DFT-r2SCAN gives InY$_{3}$N (Pm$\bar{3}$m, no. 221) a ΔE$_{f}$ of -1.20 eV atom⁻¹.
DFT-r2SCAN predicts that YC$_{8}$ (P6/mmm, no. 191) has a ΔE$_{f}$ of -0.10 eV atom⁻¹.
rev-vdW-DF2 gives InNiAu$_{2}$Cu (P3m1, no. 156) (remark: doubtful: it includes the strain energy of another functional's geometry) a ΔE$_{f}$ of 0.15 eV atom⁻¹.
DFT-PBEsol predicts that MoNbSi$_{4}$ (C2/m, no. 12) has a ΔE$_{f}$ of -0.58 eV atom⁻¹.
GAM gives CsVF3 (Pm-3m) a ΔE$_{f}$ of -2.66 eV atom⁻¹.
Experimentally, Al3Pt2 (P-3m1) has a formation enthalpy of -475 kJ/mol, or -0.9846 eV/atom (quoted from the de Boer and Pretorius compilations). DFT-r2SCAN gives Al$_{3}$Pt$_{2}$ (P$\bar{3}$m1, no. 164) a ΔE$_{f}$ of -1.09 eV atom⁻¹.
MACE-MPA-0 (machine-learned potential) predicts that AcLi$_{2}$NaP$_{2}$ (P$\bar{3}$m1, no. 164) has a ΔE$_{f}$ of -0.91 eV atom⁻¹.
DFT-r2SCAN predicts that MgCu$_{2}$GeTe$_{4}$ (I$\bar{4}$, no. 82) has a ΔE$_{f}$ of -0.33 eV atom⁻¹.
DFT-PBEsol predicts that In$_{3}$NiCo$_{2}$ (C2/m, no. 12) has a ΔE$_{f}$ of 0.17 eV atom⁻¹.
DFT-HSE06 predicts that AgNaF$_{2}$ (P6$_{3}$/mmc, no. 194) (remark: doubtful: it includes the strain energy of another functional's geometry) has a ΔE$_{f}$ of -1.95 eV atom⁻¹.
DFT-PBEsol gives In$_{3}$Au$_{2}$CuPd$_{3}$Hf$_{3}$ (Imm2, no. 44) a ΔE$_{f}$ of -0.54 eV atom⁻¹.
DFT-PBEsol gives ordered CdSe$_{0.75}$Te$_{0.25}$ (R$\bar{3}$m, no. 166) a ΔE$_{f}$ of -0.42 eV atom⁻¹.
rMS-RPBEl predicts that SrAgPtSi2 (I-4m2) has a ΔE$_{f}$ of -0.51 eV atom⁻¹.
DFT-PBEsol predicts that AlIn$_{4}$PN$_{4}$ (Imm2, no. 44) has a ΔE$_{f}$ of -0.16 eV atom⁻¹.
DFT-r2SCAN predicts that TaNi6In (P4/mmm) has a ΔE$_{f}$ of -0.24 eV atom⁻¹.
DFT-HSE06 predicts that ordered VS$_{0.5}$Te$_{1.5}$ (P$\bar{3}$m1, no. 164) (remark: doubtful: it includes the strain energy of another functional's geometry) has a ΔE$_{f}$ of -0.58 eV atom⁻¹.
r²SCAN+SOC gives Sr$_{3}$BaSiGe$_{3}$ (Pmm2, no. 25) a ΔE$_{f}$ of -0.67 eV atom⁻¹.
DFT-HSE06 predicts that Cu$_{3}$Pt$_{2}$ (R$\bar{3}$m, no. 166) has a ΔE$_{f}$ of -0.20 eV atom⁻¹.
r²SCAN+SOC gives AlBaSr$_{2}$ (P4mm, no. 99) a ΔE$_{f}$ of -0.07 eV atom⁻¹.
r²SCAN+SOC gives Y3LiAl3Ge2 (P-62m) a ΔE$_{f}$ of -0.68 eV atom⁻¹.
MACE-MPA-0 (machine-learned potential) predicts that Sn$_{2}$K$_{2}$TeSe$_{5}$ (P1, no. 1) has a ΔE$_{f}$ of -0.65 eV atom⁻¹.
DFT-HSE06 gives Ba2CuO3 (Immm) a ΔE$_{f}$ of -1.94 eV atom⁻¹.
DFT-r2SCAN predicts that W$_{2}$ZrN$_{3}$ (Cm, no. 8) has a ΔE$_{f}$ of -0.79 eV atom⁻¹.
revTPSS gives GaPdMg$_{4}$ (I422, no. 97) (remark: doubtful: it includes the strain energy of another functional's geometry) a ΔE$_{f}$ of -0.34 eV atom⁻¹.